Compound & Symmetry & Case & Theory & Remark & Result & lab value \\
\hline
ordered Cd0.25Hg0.75Br2 & P-42m & - & PBE+D3(BJ) & - & volume 33.2 A^3/atom & - \\
w-boron nitride & - & - & PET-OMat-S+D3(BJ) (machine-learned potential) & - & second-order elastic constant C44 329.5 GPa; νH 0.118; hardness (Vickers, empirical estimate) 58.51 GPa; speed of sound (longitudinal, polycrystalline) 15.97 km/s; vt (polycrystal) 10.51 km/s; Debye temperature ΘD from the average sound velocity 1899 K & Knoop hardness = 3400 kgf/mm² (wurtzite), longitudinal speed of sound = 16000 m/s (wurtzite, orientational average, inelastic X-ray scattering), transverse speed of sound = 11450 m/s (wurtzite, orientational average, inelastic X-ray scattering), Debye temperature = 1400 K (wurtzite, 300 K); BN (F-43m): Poisson's ratio = 0.12 (single crystal, dense-aggregate value from single-crystal elastic constants) \\
potassium niobate & Amm2 & (100) biaxial strain, ε = +2% & PET-OMat-S (machine-learned potential) & - & E(ε) − E(0) 3.548 meV/atom; direction-averaged in-plane stress σip (positive for tension) 1.829 GPa & - \\
rhombohedral antimony selenide & - & - & PET-OMAD-S+D3(BJ) (machine-learned potential) & - & G_VRH 23.17 GPa; VRH Young's modulus 60.13 GPa; second-order elastic constant C11 82.91 GPa; second-order elastic constant C12 28.67 GPa; second-order elastic constant C13 38.46 GPa; second-order elastic constant C33 68.51 GPa & - \\
ordered W0.5Mo0.5S2 & R3m & (0001) biaxial strain, ε = +3% & PBE+D3(BJ) & - & direction-averaged hole mass mh (harmonic mean) 0.549 m₀; E(ε) − E(0) 25.92 meV/atom; direction-averaged in-plane stress σip (positive for tension) 7.883 GPa & - \\
YScO3 & R-3c & - & MACE-MPA-0 (machine-learned potential) & - & softest optical mode frequency at q = 0 (negative if unstable) -173.2 cm⁻¹ & - \\
cubic TiS2 & Fd-3m & at 2 GPa & PBE & without LO-TO splitting & highest-frequency Γ mode without LO–TO splitting 379 cm⁻¹ & - \\
Sr2SnO4 & I4/mmm & on the lattice of Sr2TiO4 & r2SCANh & - & calculated band gap 5.44 eV & unstrained Sr2SnO4 (Cmce): optical gap = 4.6 eV (roughly, at an unstated temperature, by optical absorption) \\
BaMoS4 & I41/a & - & r2SCAN & - & average electron effective mass 1.21 m₀ & - \\
aluminum monoxycarbide & P-4m2 & - & SevenNet-l3i5+D3(BJ) (machine-learned potential) & - & volume 11.3 A^3/atom & - \\
Hf2Nb3C5 & R-3m & - & MACE-MPA-0 (machine-learned potential) & - & softest optical mode frequency at q = 0 (negative if unstable) 86.26 cm⁻¹ & - \\
BiAg2O3 & Pc & sheared by +1.12% between the [100] and [010] axes & HSE03 & - & calculated band gap 1.44 eV & BiAg2O3 (Pnn2): optical gap = 1.25 eV (roughly, at an unstated temperature, by spectroscopic ellipsometry, on a polycrystal) \\
ordered Mg0.5Zn0.5F2 & I41/amd & under an applied pressure of 7.5 GPa & PBE & - & calculated min. direct gap 4.652 eV & - \\
Bi2Ca4PN & Amm2 & - & PBE & - & D(E) averaged from about 0.2 eV below to about 0.2 eV above EF 0.210 states/eV per atom & - \\
PbGe & F-43m & in the unit cell of SnGe & PBEsol & - & D(E) averaged from about 0.2 eV below to about 0.2 eV above EF 0.122 states/eV per atom & - \\
rock salt calcium selenide & Fm-3m & ε = +2.4% along [111], all other strain components zero & PBEsol & - & E(ε) − E(0) 3.746 meV/atom; applied uniaxial stress (σ > 0 for tension) 2.064 GPa & - \\